Calculated properties

Within GGA-PBEsol, Ti2CGa MAX phase (space group P63/mmc) is found to have a formation energy per atom of -0.8 eV atom⁻¹.

Within GGA-PBE, TlO4Cl (space group F-43m) is found to have a formation energy per atom of -0.2 eV atom⁻¹. Experiment gives TlO4Cl (orthorhombic, Pnma) a formation enthalpy of -138 kJ/mol, or -0.238 eV/atom (298 K).

Within PET-OMAD-S (machine-learned potential), AlB2-type TiB2 (space group P6/mmm) is found to have a formation energy per atom of -1.1 eV atom⁻¹. In experiments on it, the formation enthalpy is -71 kcal/mol (C32, hexagonal).

Within GGA-PBE, In3P2As (space group P3m1) is found to have a formation energy per atom of -0.2 eV atom⁻¹.

rock-salt HfN (space group Fm-3m) was studied in GGA-PBEsol, where its formation energy per atom equals -2.0 eV atom⁻¹. As measured, HfN (Fm-3m) has a formation enthalpy of -369.3 kJ/mol (298 K).

Within GGA-PBE, TiW7 (space group Im-3m) is found to have a formation energy per atom of -0.1 eV atom⁻¹.

Within revPBE, TiNbCu2 (space group Pmmm) is found to have a formation energy per atom of 0.0 eV atom⁻¹.

Within GGA-PBEsol, PdAs2 (space group Pa-3) is found to have a formation energy per atom of -0.3 eV atom⁻¹.

Cu2ScGaO4 (space group R-3m) (1 + 1 superlattice) was studied in r2SCAN meta-GGA, where its formation energy per atom equals -2.0 eV atom⁻¹.

Ag2InSn (space group P4/mmm) was studied in SevenNet-0 (machine-learned potential) (remark: doubtful: it relaxed to a cell whose proportions differ from the given one's by over 8%), where its formation energy per atom equals 0.0 eV atom⁻¹.

Within revTPSS, YBi2O4I (space group P4/mmm) (remark: doubtful: it includes the strain energy of another functional's geometry) is found to have a formation energy per atom of -2.0 eV atom⁻¹.

Within PET-OMAD-S (machine-learned potential), AlIn3Sb4 (space group P-43m) is found to have a formation energy per atom of -0.1 eV atom⁻¹.

RhCuAl4 (space group I422) was studied in GGA-PBEsol, where its formation energy per atom equals -0.4 eV atom⁻¹.

Within PET-OMAD-S (machine-learned potential), InBSbP (space group P3m1) is found to have a formation energy per atom of 0.0 eV atom⁻¹.

Within DFT-LDA, Ta2RhCu (space group I4/mmm) (remark: doubtful: it includes the strain energy of another functional's geometry) is found to have a formation energy per atom of -0.2 eV atom⁻¹.

AsAlNP (space group Pmm2) was studied in PET-MAD-S 1.6 (machine-learned potential), where its formation energy per atom equals -0.1 eV atom⁻¹.

ordered LiZn0.75Cd0.25As (space group P-43m) was studied in PET-OMAD-S (machine-learned potential), where its formation energy per atom equals -0.5 eV atom⁻¹.

TaMo2 (space group I4/mmm) was studied in r2SCAN meta-GGA, where its formation energy per atom equals -0.2 eV atom⁻¹.

Within GGA-PBE, TaMoN2 (space group P-6m2) is found to have a formation energy per atom of -0.7 eV atom⁻¹.

Within PET-MAD-S 1.6 (machine-learned potential), SrMg2Sb2 (space group P-3m1) is found to have a formation energy per atom of -0.9 eV atom⁻¹.

A15 Nb3Ga was studied in r2SCAN meta-GGA, where its formation energy per atom equals -0.2 eV atom⁻¹.

Within GGA-PBE, InAl2NAs2 (space group I-4m2) is found to have a formation energy per atom of -0.3 eV atom⁻¹.

Within GGA-PBEsol, BeMgZnTe3 (space group P3m1) is found to have a formation energy per atom of -0.5 eV atom⁻¹.

TiNi2Sn (space group Fm-3m) was studied in GGA-PBEsol, where its formation energy per atom equals -0.5 eV atom⁻¹. Measurements on it find a formation enthalpy of -187 kJ/mol (298 K, direct reaction calorimetry).